## hollandite V<sub>4</sub>KO<sub>8</sub>
DFT-r2SCAN results
volume: 11.1 Å^3/atom
experiment: volume 11.13 Å³/atom (diffraction)

## Sc-Ni-Sn compound ScNiSn (No. 189)
DFT-r2SCAN results
volume: 17.5 Å^3/atom
experiment: ScNiSn (Pnma): volume 18.03 Å³/atom (diffraction)

## europium platinum hydride EuPt<sub>5</sub>H<sub>3</sub> (No. 183)
DFT-r2SCAN results
volume: 14.0 Å^3/atom

## lithium cobalt chromium oxide Li<sub>2</sub>CoCrO<sub>4</sub> (No. 166)
r2SCAN+U results
volume: 8.3 Å^3/atom

## strontium calcium niobium oxide SrCaNb<sub>2</sub>O<sub>6</sub> (No. 25)
DFT-r2SCAN results
volume: 14.2 Å^3/atom

## MnAuS<sub>2</sub>O<sub>8</sub> (No. 2)
r2SCAN+U results
volume: 13.4 Å^3/atom

## scandium iron hydride ScFeH<sub>3</sub> (No. 221)
DFT-r2SCAN results
volume: 7.6 Å^3/atom

## RbSb<sub>4</sub>O<sub>6</sub>I (No. 191)
DFT-HSE06 results
volume: 24.0 Å^3/atom

## TaB3 (C2/m)
DFT-r2SCAN results
volume: 8.6 Å^3/atom

## Li<sub>3</sub>BO<sub>3</sub> (No. 161)
DFT-r2SCAN results
volume: 8.4 Å^3/atom
experiment: Li3BO3 (P21/c): volume 8.74 Å³/atom (diffraction)

## Cr4MnGaSi2 (I4/mcm)
DFT-r2SCAN results
volume: 13.2 Å^3/atom

## lutetium tantalum oxide Lu<sub>3</sub>TaO<sub>7</sub> (No. 20)
DFT-r2SCAN results
volume: 12.8 Å^3/atom

## titanium molybdenum arsenide TiMoAs<sub>2</sub> (No. 11)
DFT-r2SCAN results
volume: 16.8 Å^3/atom

## Pr-Ga-Al compound PrGaAl (No. 187)
DFT-r2SCAN results
volume: 23.6 Å^3/atom

## Fe-Ni-Pd compound Fe<sub>2</sub>NiPd (No. 123)
DFT-PBE results
volume: 12.6 Å^3/atom

## ClF<sub>5</sub> (No. 62)
DFT-r2SCAN results
volume: 14.4 Å^3/atom

## potassium strontium yttrium selenide KSr<sub>2</sub>YSe<sub>4</sub> (No. 65)
r2SCAN+rVV10 results
volume: 29.5 Å^3/atom

## lithium magnesium aluminum fluoride LiMgAlF<sub>6</sub> (No. 149)
DFT-r2SCAN results
volume: 9.8 Å^3/atom

## zinc beryllium oxide ZnBe<sub>5</sub>O<sub>6</sub> (No. 31)
DFT-r2SCAN results
volume: 7.5 Å^3/atom

## Te2O3F2 (P-1)
r2SCAN+rVV10 results
volume: 14.2 Å^3/atom

## BeP2O6 (C2/m)
r2SCAN+rVV10 results
volume: 15.3 Å^3/atom
experiment: BeP2O6 (P21/c): volume 11.51 Å³/atom (diffraction)

## potassium calcium tin oxide K<sub>2</sub>CaSnO<sub>4</sub> (No. 12)
DFT-r2SCAN results
volume: 14.8 Å^3/atom

## Rb7Mn2F11 (Cmmm)
r2SCAN+U results
volume: 19.9 Å^3/atom

## rubidium nickel chloride Rb<sub>2</sub>NiCl<sub>6</sub> (No. 225)
DFT-PBE results
volume: 28.4 Å^3/atom

## niobium molybdenum oxide Nb<sub>2</sub>Mo<sub>2</sub>O<sub>11</sub> (No. 44)
DFT-r2SCAN results
volume: 13.4 Å^3/atom

## ScZnSi (I-4m2), no spin
DFT-r2SCAN results
volume: 17.5 Å^3/atom

## Tc<sub>2</sub>Lu Laves phase
DFT-r2SCAN results
volume: 17.6 Å^3/atom

## sodium lanthanum arsenide Na<sub>3</sub>LaAs<sub>2</sub> (No. 164)
DFT-r2SCAN results
volume: 24.0 Å^3/atom

## iron molybdenum oxide Fe<sub>3</sub>MoO<sub>6</sub> (No. 146)
r2SCAN+U results
volume: 10.6 Å^3/atom

## TaMoO4 (P2/c)
r2SCANh results
volume: 11.7 Å^3/atom

## Ge(TeO3)2 (P21)
DFT-PBE results
volume: 15.1 Å^3/atom
experiment: Ge(TeO3)2 (P21/c): volume 14.81 Å³/atom (293 K, diffraction)

## Ni<sub>2</sub>TeO<sub>6</sub> (No. 136)
DFT-r2SCAN results
volume: 10.0 Å^3/atom